Computed values

Al2GaP2As (space group P3m1), external pressure of 1.5 GPa
functional: PET-OMat-S (machine-learned potential)
volume per atom: 21.3 Å^3/atom

chalcopyrite AlAgS2
functional: PBEsol
enthalpy of formation: -0.77 eV per atom

Na2LiMoF6 (space group Fm-3m)
functional: PBEsol
electron effective mass m*: 0.59 m₀

L12 Rh3V
functional: PBEsol
volume per atom: 13.2 Å^3/atom
measured: volume = 13.66 Å³/atom (diffraction)

Lu3AlC (space group Pm-3m), on the lattice of Sc3AlC
functional: HISS
density of states within about 0.2 eV of the Fermi energy: 0.089 states/eV per atom

Cd2Si2P3Sb (space group C2)
functional: r2SCAN
average distance from the Si site to its 4 nearest neighbors: 2.340 Å

Cd3BeTeSe3 (space group R3m)
functional: MS2
remark: doubtful: it includes the strain energy of another functional's geometry
enthalpy of formation: -0.55 eV per atom

SrLaAu2P2 (space group P-3m1)
functional: WC
remark: without LO-TO splitting
ω_max(Γ): 275 1/cm

alpha-AuTi
functional: PET-OMAD-S (machine-learned potential)
B_0: 150 GPa

ZrSi2O6 (space group P-31m)
functional: PBEsol
calculated minimum vertical band gap: 3.942 eV

Zr2VMo (space group Fm-3m)
functional: AM05
remark: not the ground state
net magnetization: 0.69 μB/atom

Mn3Pb (space group P63/mmc)
functional: SevenNet-0 (machine-learned potential)
softest optical mode frequency at q = 0 (negative if unstable): 62.00 1/cm

GaIn3N4 (space group P-43m)
functional: PBEsol
remark: without LO-TO splitting
ω_max(Γ): 597 1/cm

Cu4TaMg (space group F-43m)
functional: r²SCAN+SOC
density of states within about 0.2 eV of the Fermi energy: 0.631 states/eV per atom

MgCsI3 (space group P63/mmc)
functional: HSE06
softest optical mode frequency at q = 0 (negative if unstable): 12.15 1/cm

BeO (space group I4/m), +4.5% biaxial strain parallel to (001)
functional: r2SCAN
volume per atom: 8.6 Å^3/atom
measured: unstrained BeO (P63mc): volume = 6.90 Å³/atom (diffraction)